compound, space group, theory, result, measured
PtAgAuZn, P4mm, r2SCAN, permittivity at 633 nm (ε1) -12; permittivity at 633 nm (ε2) 12, -
monoclinic Al2VBr8, C2/c, r2SCAN+U+rVV10, mean Bader basin volume (Al) 5.4 Å³; mean Bader basin volume (V) 12.4 Å³; mean Bader basin volume (Br) 38.1 Å³, -
hexagonal Gd3Mn2C6, P63/m, r2SCAN, formation energy -0.3 eV per atom, -
orthorhombic MgMnO(AsO4), P212121, r2SCAN+U, quadrupole coupling size (Mn) 10.8 MHz; highest NQR line (Mn) 2.94 MHz; field gradient Vzz (As) 6.35 ×10²¹ V/m²; field gradient's asymmetry (As) 0.74; quadrupole coupling size (As) 47.7 MHz; highest NQR line (As) 25.9 MHz, -
tetragonal Hf4RuRh3, I4/mmm, r2SCAN, interband ε2 (0.5 eV) 82; interband ε2 (0.75 eV) 34; interband ε2 (1 eV) 17; interband ε2 (1.25 eV) 13; interband ε2 (1.5 eV) 13; interband ε2 (2 eV) 11, -
monoclinic CuAu3Ge, P21/m, r2SCAN, interband ε2 (0.5 eV) 52; interband ε2 (0.75 eV) 50; interband ε2 (1 eV) 48; interband ε2 (1.25 eV) 44; interband ε2 (1.5 eV) 34; interband ε2 (2 eV) 24, -
LiYPaS4, Imma, r2SCAN+rVV10, magnetic moment 0.1 μB per atom, -
tetragonal ScZrNi2Sb2, I-42d, r2SCAN, unscreened plasma energy of free electrons 3.49 eV; least unscreened plasma energy over polarisations 3.27 eV; lowest plasmon 0.88 eV; width of clear window above plasmon 0.00 eV; sunlight absorbed by an opaque piece 58 %; daylight through a 10 nm film 26 %, -
cubic Zr6Zn23As, Fm-3m, r2SCAN, "electrons per atom (filled shells, Zr 4d) 3.8; band centre from the Fermi level (filled shells, Zr 4d) -2.35 eV; electrons per atom (filled shells, Zn 3d) 10; band centre from the Fermi level (filled shells, Zn 3d) -7.92 eV; electrons per atom (filled shells, As 4s) 1.5; band centre from the Fermi level (filled shells, As 4s) -12.19 eV", -
orthorhombic Na2LiGaSb2, Ibam, r2SCAN+rVV10, volume 25 Å³ per atom, -
Sc6IrP2, P-62m, r2SCAN, absorption of a small sphere in water (400 to 700 nm) 18 μm²/μm³; absorption of a small sphere in water (700 to 1350 nm) 5.3 μm²/μm³, -
triclinic C16H16Cl2N4O6, P-1, r2SCAN+rVV10, volume 10 Å³ per atom, "volume 10.87 Å³/atom (213 K, diffraction)"
Sc3N2S, P63/mmc, r2SCAN, volume 13 Å³ per atom, -
tetragonal Rb2KAcF8, I-4m2, HSE06, computed band gap 0.0 eV, -
cubic CrSbTe, P213, r2SCAN, field gradient Vzz (Cr) -0.45 ×10²¹ V/m²; field gradient's asymmetry (Cr) 0.00; quadrupole coupling size (Cr) 1.62 MHz; highest NQR line (Cr) 0.812 MHz; field gradient Vzz (Sb) 47.1 ×10²¹ V/m²; field gradient's asymmetry (Sb) 0.00, -
rhombohedral NaSr3NbO6, R-3c, r2SCAN + spin-orbit coupling, valence spin splitting 0.00 meV; valence spin splitting coefficient α 0.00 eV Å; conduction spin splitting 0.00 meV; conduction spin splitting coefficient α 0.00 eV Å, -
rhombohedral K7SrLu2B15O30, R32, r2SCAN, electron density of states mass 0.62 m_e; effective density of conduction states at 300 K 1.2e+19 per cm³; distance to the next conduction band 0.97 eV; hole mass 4.4 m_e; hole density of states mass 9.7 m_e; effective density of valence states at 300 K 7.6e+20 per cm³, -
rhombohedral Na4PaPu3S8, R-3m, HSE06, computed band gap 0.0 eV, -
monoclinic La2AgSi, P21/m, r2SCAN, mean Bader basin volume (La) 26.1 Å³; mean Bader basin volume (Ag) 28.2 Å³; mean Bader basin volume (Si) 30.9 Å³, -
trigonal IrPd7Pt4, P-3m1, r2SCAN, states at the Fermi level 1.54 per eV per atom, -
triclinic PbOsF7, P-1, r2SCAN+rVV10 shifted to the HSE06 gap, refractive index at 589 nm (at 40° from a) 1.80; refractive index at 589 nm (nearly perpendicular to the ac plane) 1.82; refractive index at 589 nm (at 29° from c) 1.82, -
monoclinic Ba3AgZn, C2/m, r2SCAN, resistivity times mean free path along worst axis 85.9 ×10⁻¹⁶ Ω m²; spin polarisation of current -10 %, -
trigonal Sc3P2S, P-3m1, r2SCAN, interband ε2 (3 eV) 9.7; interband ε2 (5 eV) 8.4, -
orthorhombic Cs2RbPtO2, Pnnm, r2SCAN+rVV10, nearest neighbours (Pt–O) 1.94 Å; nearest neighbours (Cs–O) 2.86 Å; nearest neighbours (Rb–O) 2.98 Å, -